Calculated properties

Q: What does r²SCAN give for MgZrRuPt (F-43m, no. 216)?
A: The calculated band gap including spin-orbit coupling is 0.00 eV.

Q: What does r²SCAN give for CaAu7 (Fm-3m, no. 225)?
A: The calculated band gap including spin-orbit coupling is 0.00 eV.

Task: estimate the r²SCAN result for PtCu2Zn4 (I4/mmm).
Answer: calculated band gap including spin-orbit coupling 0.00 eV

Q: What does r²SCAN give for Ti3Au4 (I4/mmm, no. 139)?
A: The calculated band gap including spin-orbit coupling is 0.00 eV.

Task: estimate the r²SCAN result for YAgSn3 (Pbcm, no. 57).
Answer: calculated band gap including spin-orbit coupling 0.00 eV

Q: What does r²SCAN+rVV10 give for BaMgAgSb2 (I-4m2, no. 119)?
A: The calculated band gap including spin-orbit coupling is 0.00 eV.

Task: estimate the r²SCAN+rVV10 result for In2USnTe4 (P2/m, no. 10).
Answer: calculated band gap including spin-orbit coupling 0.00 eV

Q: What does r²SCAN give for β-hafnium?
A: The calculated band gap including spin-orbit coupling is 0.00 eV.
In experiments on Hf (P63/mmc), the band gap is 0 eV (a metal, no gap).

Q: What does HSE give for Pt3Bi2Sb2 (P21/c)?
A: The calculated band gap including spin-orbit coupling is 0.00 eV.

Task: estimate the r²SCAN result for DyWC2 (Pnma, no. 62) (remark: 4f levels left out).
Answer: calculated band gap including spin-orbit coupling 0.00 eV

Q: What does HSE give for In2S (indium(I) sulfide) (P31m, no. 157)?
A: The calculated band gap including spin-orbit coupling is 0.00 eV.

Task: estimate the HSE result for CaTa3S6 (P63/mcm, no. 193).
Answer: calculated band gap including spin-orbit coupling 0.00 eV